Simulation summary

DFT-r2SCAN gives Zr$_{3}$RhAu$_{2}$Zn$_{3}$ [P-62m, No. 189] a mean ε2 over 800–2500 nm (interband only, no Drude term) of 37.
DFT-r2SCAN predicts that LaNi$_{2}$Ge$_{3}$ [I4/mmm, No. 139] has a V$_{zz}$(La) of 2.47 ×10²¹ V/m², a (V$_{xx}$ − V$_{yy}$)/V$_{zz}$ at the La site of 0.00, an unsigned quadrupole coupling constant (QCC) of La of 12.3 MHz and a highest-frequency La NQR line of 2.64 MHz.
DFT-r2SCAN gives Ta$_{2}$Rh$_{3}$Pd$_{3}$ [Pmmm, No. 47] a mean atoms-in-molecules (AIM) charge on Ta of 1.59 e, a mean atoms-in-molecules (AIM) charge on Rh of -0.56 e and a mean atoms-in-molecules (AIM) charge on Pd of -0.50 e.
DFT-r2SCAN gives Hf$_{4}$NiCu [P4/mmm, No. 123] an electron population outside the atomic regions per formula unit of 0.38.
r²SCAN+rVV10 shifted to the HSE06 gap gives CoPt$_{3}$O$_{8}$ [R-3m, No. 166] a theoretical optical absorption onset relative to E$_{g}$ of 0.00 eV, a threshold energy for direct absorption of 10 per micrometer of 2.17 eV, a direct-transition absorption coefficient α(589 nm) of 0.00 per μm and an ideal solar cell efficiency for a 0.5 μm thick absorber with direct absorption only of 19.5 %.
DFT-r2SCAN predicts that ScAgZn [P63/mmc] has a DOS at E$_{F}$ of 0.52 per eV per atom.
DFT-r2SCAN predicts that La$_{3}$AgSiSe$_{7}$ [P6$_{3}$, No. 173] has a Se 4p orbital occupancy per atom of 4.6 and an occupied Se 4p band center relative to the valence band maximum of -2.09 eV.
DFT-r2SCAN gives Sc$_{4}$Co$_{2}$Rh [R-3m, No. 166] a d(log moment)/d(log volume) of 4.15 and a hydrostatic bulk modulus of 85.1 GPa.
r²SCAN+rVV10 gives Tl$_{3}$CrS$_{3}$ [P2$_{1}$/m, No. 11] an occupied S 3p band center relative to the valence band maximum of -2.90 eV.
DFT-r2SCAN predicts that LaNi4In6 [I-42m] has a plasma frequency of 2.20 eV, an rms Fermi velocity ⟨v_F²⟩^(1/2) of 3.39 ×10⁵ m/s, a product of electrical resistivity ρ and carrier mean free path λ of 35.4 ×10⁻¹⁶ Ω m², a min. plasma freq. of 1.99 eV, a maximum plasma energy ħω_p of 2.30 eV and a ρλ product along the best axis of 32.3 ×10⁻¹⁶ Ω m².
Experiment gives Co2MnSi (Fm-3m) a Debye temperature of 520 K (calorimetric, low-temperature specific heat). DFT-r2SCAN predicts that Co2MnSi [P4/mmm] (remark: metallic, and in good metals electrons carry most of the heat) has a κ$_{e}$ at 300 K (Wiedemann–Franz, PBEsol) of 100 W/(m·K), a K/μ of 1.84, a longitudinal speed of sound of 7.25 km s⁻¹, a transverse elastic wave velocity v$_{t}$ of 4.07 km s⁻¹, a mean sound speed of 4.53 km s⁻¹, a Debye characteristic temperature of 607 K and a κ$_{min}$ of 1.7 W/(m·K).
r²SCAN+rVV10 predicts that Mg(NO$_{3}$)$_{2}$·2H$_{2}$O [P2$_{1}$/c, No. 14] has an in-plane electron mass of 6.7 m_0, a density-of-states mass of conduction electrons of 4.8 m_0, a CB effective density of states at 300 K of 2.6e+20 cm^-3, an energy separation between the two lowest conduction bands of 0.05 eV, a hole effective mass of 9.7 m_0 and an in-plane effective mass of holes of 8.6 m_0.
DFT-r2SCAN predicts that VRh [P4/mmm, No. 123] has a perceptual lightness L* of 86, a redness (a*) of -1, a CIELAB yellow-blue coordinate b* of 2 and a colour coordinate C* (CIELAB) of 2.
DFT-r2SCAN gives PdAlPaO6 [P312] a nearest-neighbour bond length d(Al–O) of 1.90 Å, a nearest-neighbour bond length d(Pd–O) of 1.99 Å and a nearest-neighbour bond length d(Pa–O) of 2.20 Å.
DFT-r2SCAN gives ordered SrIn$_{0.5}$Al$_{3.5}$ [P-4m2, No. 115] a shear modulus of 30.4 GPa, an elastic modulus of 77.1 GPa, a Poisson ratio (ν) of 0.27, a crystallographic density D$_{x}$ of 3.45 g/cm^3, a hydrostatic bulk modulus of 55.2 GPa and a universal anisotropic index of 0.28.
r²SCAN+rVV10 gives LiClO$_{4}$·3H$_{2}$O [P6$_{3}$mc, No. 186] an effective mass of conduction electrons within the a–b plane of 0.57 m_0 and an electron m* (∥ c) of 0.63 m_0.